Calculated properties

When KAg₂InCl₆ (potassium silver indium chloride) (space group R3̄, No. 148) is calculated with r²SCAN (remark: without LO-TO splitting), the highest phonon wavenumber at q = 0 (without LO–TO splitting) is 264 cm-1.
We ran r²SCAN on the Zn-Sc-Pd compound Zn₂ScPd₃ (space group P4/mmm, No. 123) (at the lattice parameters of Mg₂ScPd₃) and found that its ρ0λ along c is 9.962 10⁻¹⁶ Ω m².
When Ca₂HgSi (calcium mercury silicide) (space group Fm3̄m, No. 225) is calculated with GGA-PBEsol (remark: without LO-TO splitting), the highest phonon wavenumber at q = 0 (without LO–TO splitting) is 191 cm-1.
We ran r²SCAN on Ba₂ZrPbO₆ (barium zirconium lead oxide) (space group Fm3̄m, No. 225) (under uniaxial strain of +1% in the [111] direction, other dimensions fixed) (remark: without LO-TO splitting) and found that its highest phonon wavenumber at q = 0 (without LO–TO splitting) is 738 cm-1.
We ran GW (G0W0 from r2SCAN) on zinc oxide (space group P6₃mc, No. 186) and found that its calculated electronic band gap is 2.21 eV. As measured, ZnO (hexagonal) has a band gap of 3.3 eV (298 K, direct, approximate).
We ran GGA-PBEsol on GePtS3Se (space group C2/m) and found that its polycrystalline shear wave velocity is 2.393 km s⁻¹ and its Debye temperature (elastic) is 289.5 K.
We ran HSE on the Cu-Ga compound Cu₃Ga (space group Pm3̄m, No. 221) and found that its atomic volume is 12.6 A^3/atom.
When the Sc-Ag-Al compound Sc₂AgAl (space group P4/mmm, No. 123) is calculated with HSE, the calculated electronic band gap is 0.00 eV.
We ran GAM on Zn₂Cs₂AsSb (space group P6̄m2, No. 187) and found that its incompressibility is 20 GPa.
When CrNiP (chromium nickel phosphide) (space group P6̄2m, No. 189) is calculated with HSEsol, the average DOS within approximately ±0.4 eV of the Fermi level is 0.179 states/eV per atom, the spin polarization near the Fermi level is 22.12 % and the maximum local spin moment is 3.244 μB.
We ran MS0 on the Au-Pd-In compound AuPd₂In (space group P4/mmm, No. 123) and found that its average DOS within approximately ±0.2 eV of the Fermi level is 0.171 states/eV per atom and its mean Fermi speed is 6.599 10⁵ m/s.
We ran MACE-MPA-0 (machine-learned potential) on L12 SnNi₃ and found that its atomic volume is 12.9 A^3/atom. As measured, it has a volume of 13.03 Å³/atom (diffraction).
When L12 VNi3 (space group Pm-3m) is calculated with r2SCAN+rVV10, the average DOS within approximately ±0.4 eV of the Fermi level is 0.946 states/eV per atom, the spin polarization near the Fermi level is 76.24 % and the maximum local spin moment is 1.088 μB.
We ran HSE on CdAg₂SiS₄ (space group Pmn2₁, No. 31) (under biaxial strain of +1.6% in the (010) plane, other dimensions fixed) and found that its average nearest-neighbor distance ⟨dNN⟩ is 2.303 Å, its shortest center-to-vertex distance in the Ag coordination polyhedron is 2.578 Å and its distance from Ag to its farthest first-shell neighbor is 2.618 Å.
When the Li-Ag-Cu compound LiAgCu (space group Imm2, No. 44) is calculated with GGA-PBEsol (remark: doubtful), the mean Fermi speed is 9.158 10⁵ m/s.
We ran HSE on YIn₃GaN₅ (yttrium indium gallium nitride) (space group R3m, No. 160) (at the lattice parameters of ScIn₃GaN₅) and found that its calculated min. direct gap is 1.453 eV.